Task: estimate the DFT-r2SCAN result for NiAs-type IrSb.
Answer: phonon-limited resistivity at 300 K 23.0 μΩ cm

Task: estimate the PBEsol + SOC result for monoclinic WP2.
Answer: phonon-limited resistivity at 300 K 50.0 μΩ cm

Task: estimate the DFT-r2SCAN result for Hf2InC MAX phase.
Answer: phonon-limited resistivity at 300 K 12.0 μΩ cm
In experiments on it, the resistivity is 20 μΩ cm (polycrystal, 295 K).

Task: estimate the DFT-r2SCAN result for tetragonal In1 Pt2 Y2 (space group P4/mbm).
Answer: phonon-limited resistivity at 300 K 34.0 μΩ cm

Task: estimate the DFT-r2SCAN result for La3InGa2 (space group P4/mmm).
Answer: phonon-limited resistivity at 300 K 48.0 μΩ cm

Task: estimate the DFT-r2SCAN result for hexagonal C3 Ge1 Ti4 (space group P6_3/mmc).
Answer: phonon-limited resistivity at 300 K 20.0 μΩ cm

Q: What does DFT-r2SCAN give for AuCd-type MoIr?
A: The phonon-limited resistivity at 300 K is 11.0 μΩ cm.

Task: estimate the DFT-r2SCAN result for NdNi2In (space group Pmma).
Answer: phonon-limited resistivity at 300 K 24.0 μΩ cm